Calculated properties

crystal  symmetry  case  method  remark  calculated band gap [eV]  measured
KScZr2O6  Amm2  -  HSE03  -  4.83  -
Se  Pmma  +3% biaxial strain parallel to (001)  r2SCAN+D3(BJ)  -  0.00  unstrained Se (gray, helical chains, P3121): band gap = 1.84 eV
ordered In0.5Ga0.25Al0.25N  P3m1  +1.2% uniaxial deformation along [0001]  PBE0@PBE  -  2.00  -
ordered Ga0.5Al0.5Sb  R3m  -1% biaxial strain parallel to (0001)  WC  -  0.33  -
BaPbTi2O6  Pmm2  -  r²SCAN  -  2.40  -
monoclinic InGaO3  -  -  PBEsol  -  1.60  band gap = 3.3 eV (β-Ga2O3 type, approximate)
IrPt  P-3m1  -  r²SCAN  -  0.00  -
HfWV2O8  Cmmm  magnetic moments reversed on every other (001) plane  LDA  -  0.00  -
CLYC (Cs2LiYCl6)  -  +2% uniaxial deformation along [110]  GLLB-SC  -  8.44  unstrained Cs2LiYCl6 (Fm-3m): band gap = 7.5 eV (estimate from optical spectroscopy)
ordered ZnSn0.5Si0.5O3  R3  +3% biaxial strain parallel to (0001)  HSE06@PBE  -  3.36  -
ZnCl2  R-3m  -  HSE03  -  5.51  -
Zn2NBr  -  2D sheet  WC  -  0.60  -
BaHg  Pm-3m  +2% biaxial strain parallel to (001)  PBE+D4  -  0.00  unstrained BaHg (CsCl type, Pm-3m): band gap = 0 eV (a metal, no gap)
zircon-type LuPO4  I41/amd  -  HSE06  -  7.99  optical gap = 8.6 eV (host exciton creation energy)
Cs2LiYF6  Fm-3m  -  PBE0@PBE  -  10.95  -
SnAsF  F-43m  at 6 GPa  r2SCANh  doubtful: the run may have ended in a false, metastable or unconverged electronic or spin state  0.26  -
IrNiGeSi  Pmc21  +3.6% uniaxial strain along [001]  r²SCAN  -  0.00  -
WSiC2  P63mc  -4.5% uniaxial strain along [0001]  LAK  -  0.00  -
rock-salt NbC  -  -3% biaxial strain parallel to (111)  PBEsol  -  0.00  unstrained NbC (NaCl type, Fm-3m): band gap = 0 eV (a metal, no gap)
3R-MoTe2  R3m  at 1 GPa  PW91  -  0.66  MoTe2 (2H, P63/mmc) at ambient pressure: band gap = 0.88 eV (300 K, infrared measurement at ambient conditions)
Co2PdNi4  R-3m  -  PBE  -  0.00  -
InAlO3  R3c  -  GW (G0W0@PBEsol)  -  3.85  -
ordered W0.5Mo0.5  P2/m  +2% biaxial strain parallel to (001)  PBEsol  -  0.00  -
CaZn2P2  P-3m1  -1% uniaxial strain along [0001]  WC  -  0.71  -
Sr2NbRuO6  I4/m  -  HSEsol  -  0.00  -
Sr2ZrHfO6  Fm-3m  -  HSE06@PBE  -  5.39  -
Ca4PBiO  I4mm  on the lattice of Ca4AsBiO  HSE06@PBE  -  1.96  -
AgHgAsS3  Cc  -1.5% biaxial strain parallel to (001)  PBEsol  -  1.11  unstrained AgHgAsS3 (Cc): optical gap = 1.9 eV (at an unstated temperature)
SiGe  Pmna  -  HSE06  -  1.03  Si0.5Ge0.5 (alloy, amorphous): optical gap = 1.45 eV (film, hydrogenated a-Si,Ge:H, about 50 at.% Ge, glow discharge, Tauc plot)
K3TaNb2O9  P4mm  +3% uniaxial deformation along [110]  HSE06@PBE  -  3.36  -
ordered InSe0.25S0.75  P3m1  -  PBEsol  -  0.60  -
YInGa2N4  P2/m  on the lattice of YInAl2N4  HSE06@PBE  -  1.67  -